KGaPH in P3m1 / MACE-MPA-0 (machine-learned potential) / E_form -0.42 eV per atom
Rb2CdZn2S4 in C2/m / PBEsol / E_form -0.93 eV per atom
MnP-type PtSi / PET-OMat-S (machine-learned potential) / E_form -0.67 eV per atom; vs experimental value: formation enthalpy -120 kJ/mol (298.15 K)
W3MoS4Te4 in Cm / MACE-MPA-0 (machine-learned potential) (remark: doubtful: it includes the strain energy of another functional's geometry) / E_form -0.43 eV per atom